Computed values

Within SOGGA, Mg2CeSi2 in No. 123 is found to have an average volume per atom of 19.9 Å³ per atom. In the lab, it shows a volume of 20.83 Å³/atom (diffraction).
Rh3Ru5 in No. 10 was studied in SevenNet-0 (machine-learned potential), where its average volume per atom equals 14.0 Å³ per atom.
Within r²SCAN, Ca6Zn5Ga in No. 65 is found to have an average volume per atom of 24.4 Å³ per atom.
Al3Ga3PAs2Sb3 in No. 8 was studied in HSE06, where its average volume per atom equals 25.5 Å³ per atom.